W3ReS4Se4 (P3m1) by DFT (LDA) (remark: doubtful: it includes the strain energy of another functional's geometry) => energy of formation -0.67 eV per atom
ordered AlP$_{0.25}$As$_{0.5}$Sb$_{0.25}$ (Pmm2, #25) by PET-OMat-S (machine-learned potential) (remark: without LO-TO splitting) => top optical phonon 406 cm⁻¹
HAuO$_2$ (Pmn2$_1$, #31) by DFT-PBE => theoretical band gap 1.29 eV
pyrite-type IrO$_2$ by MACE-MPA-0 (machine-learned potential) => energy of formation -0.85 eV per atom [measured: IrO2 (P42/mnm): formation enthalpy -58 kcal/mol (298 K)]
3R-InSe by PBEsol+D3(BJ) => bulk modulus 35 GPa [measured: bulk modulus 35 GPa (3-layer polytype, ultrasonic measurement)]
ZrTaCSi (R3m, #160) by MACE-MPA-0 (machine-learned potential) => elastic constant C44 44.66 GPa, Poisson's ratio (Hill average) 0.332, longitudinal speed of sound in a polycrystal 4.758 km/s, transverse speed of sound in a polycrystal 2.388 km/s, elastic Debye temperature 323.1 K
CoCu (P-6m2) by LAK => net moment 0.88 μB per atom
TiRuWN$_3$ (titanium ruthenium tungsten nitride) (Pm, #6) by DFT (r2SCAN) => energy of formation -0.57 eV per atom
intermetallic LiMg$_7$ (P$\bar{6}$m2, #187) by DFT (LDA) => density of states within about 0.2 eV of the Fermi level 0.380 states/eV per atom
ordered Sn$_{0.75}$Si$_{1.25}$GeC (P3m1, #156) by DFT-PBEsol => volume 17.6 Å³ per atom
ordered Cd$_{0.5}$Zn$_{0.5}$Ga$_2$O$_4$ (F$\bar{4}$3m, #216), +1.2% uniaxial deformation along [110] by DFT-PBE => mean electron mass 0.22 electron masses
Ca$_2$CdSnCl$_8$ (calcium cadmium tin chloride) (P4mm, #99), pressurized to 1.5 GPa by PBE0@PBE => theoretical band gap 3.56 eV
ScCoO$_3$ (scandium cobalt oxide) (P4mm, #99), pressurized to 3 GPa by TPSS => density of states within about 0.2 eV of the Fermi level 0.336 states/eV per atom, largest spin moment on one atom 1.493 μB
titanite-type MnSi$_2$O$_5$, ferromagnetic (001) planes stacked antiferromagnetically by DFT (r2SCAN) (remark: doubtful: it includes the strain energy of another functional's geometry) => energy relative to the ferromagnetic start -5.74 meV per Mn atom
T′-Nd2CuO4 (I4/mmm), +3.6% shear strain between [100] and [001] by DFT-PBE => mean distance to the nearest neighbour 2.169 Å, shortest distance from O to its first shell of neighbours 1.976 Å, longest distance from O to its first shell of neighbours 2.346 Å
Cr3MoAs4 (P2/m) by DFT (r2SCAN) => density of states within about 0.2 eV of the Fermi level 0.518 states/eV per atom, spin polarisation near the Fermi level 27.34 %, largest spin moment on one atom 2.834 μB